DFT results

| crystal | symmetry | case | theory | volume [Å³ per atom] | experiment |
|---|---|---|---|---|---|
| orthorhombic lead zirconium tin oxide (Pb2ZrSnO6) | Amm2 | -1.5% biaxial strain in the (100) plane | PBEsol | 13.8 | - |
| Ta7W | Im-3m | +3% biaxial strain in the (001) plane | PBE | 18.3 | - |
| hexagonal intermetallic CaPb2 | P63/mmc | - | PBEsol | 30.9 | - |
| cubic intermetallic LaZn | Pm-3m | - | PBEsol | 25.1 | volume 26.37 Å³/atom (diffraction) |
| YSc2Ga2N5 | R3m | - | PBEsol | 11.1 | - |
| tetragonal strontium zirconium niobium oxide (Sr2ZrNbO6) | P4/mmm | - | SevenNet-l3i5 (machine-learned potential) | 14.2 | - |
| 1T-TiSe2 | - | - | r²SCAN+D3(BJ) | 21.8 | volume 21.80 Å³/atom (diffraction) |
| In4Ga3AlN8 | P-4 | +2% biaxial strain in the (001) plane | GFN1-xTB (tight binding) | 15.0 | - |
| Sr2H2ClBr | P4mm | - | LDA | 19.1 | - |
| triclinic Si5Ge7N16 | P1 | - | PET-OMAD-S (machine-learned potential) | 11.6 | - |
| orthorhombic zirconium tantalum silicide (ZrTa2Si6) | C222 | -2.4% biaxial strain in the (010) plane | PBE | 14.7 | - |
| NaH2As3O9 | P-1 | -1% biaxial strain in the (001) plane | PBEsol | 11.6 | unstrained NaH2As3O9 (P-1): volume 11.56 Å³/atom (diffraction) |